Calculated properties

* ScTa5 in P-62m, hexagonal: DFT (PBEsol) density of states within about 0.2 eV of the Fermi level 1.267 states/eV per atom, Drude plasma energy (mean over directions) 3.546 eV, Drude plasma energy (in the basal plane) 3.246 eV, Drude plasma energy (along c) 4.081 eV, resistivity times mean free path, ρλ (mean over directions) 11.77 10⁻¹⁶ Ω m², resistivity times mean free path, ρλ (in the basal plane) 13.90 10⁻¹⁶ Ω m²
* Cd3GeN in Pm-3m: DFT (PBEsol) density of states within about 0.2 eV of the Fermi level 0.467 states/eV per atom, shear modulus (Hill average) 11.88 GPa, Young's modulus (Hill average) 34.01 GPa, elastic constant C11 98.98 GPa, elastic constant C12 74.37 GPa, elastic constant C44 11.61 GPa
* GeSi2 in P-3m1, trigonal, at 0.5 GPa: DFT (r2SCAN) calculated smallest direct gap 1.545 eV
* K2TiTeO6 in Fm-3m, cubic: LDA+U Poisson's ratio (Hill average) 0.217, longitudinal speed of sound in a polycrystal 8.355 km/s, transverse speed of sound in a polycrystal 5.020 km/s, elastic Debye temperature 730.5 K
* B4AsP3 in P-43m, cubic: DFT (r2SCAN) electron effective mass 0.31 m_e
* Cu3SbS4 in P-43m, cubic: PET-OMat-S (machine-learned potential) (remark: without LO-TO splitting) highest zone-center phonon 290 cm-1 [experiment: Cu3SbS4 (I-42m): highest zone-centre phonon = 344 cm⁻¹ (film, Raman)]
* In4AuSb4As in Imm2: DFT (r2SCAN) density 6.221 g/cm³, mean distance to the nearest neighbour 2.708 Å, lattice constant a 4.557 Å, lattice constant b 22.29 Å, lattice constant c 6.403 Å, mean distance from Sb to its 4 nearest neighbours 2.822 Å
* Zr3VN4 in Pmm2, orthorhombic, on the lattice of Zr3TiN4: r2SCAN+D3(BJ)-ATM calculated band gap 0.0 eV
* YCoAl2 in Cmcm, orthorhombic, on the lattice of YCoIn2: MACE-MPA-0 (machine-learned potential) lowest optical phonon at the zone centre (negative if imaginary) 88.20 cm⁻¹
* ZnPSe2S in P-1: HSE06+D3(BJ) calculated band gap 2.6 eV
* LiPbAs in P4/nmm, tetragonal: DFT (r2SCAN) hole mass (harmonic mean over directions) 0.144 m_e
* AgGeSiAs2P in P1, triclinic: optB86b-vdW (remark: doubtful: it includes the strain energy of another functional's geometry) energy of mixing from AgGeSiP3 and AgGeSiAs3 in the Cm structure 9.279 meV/atom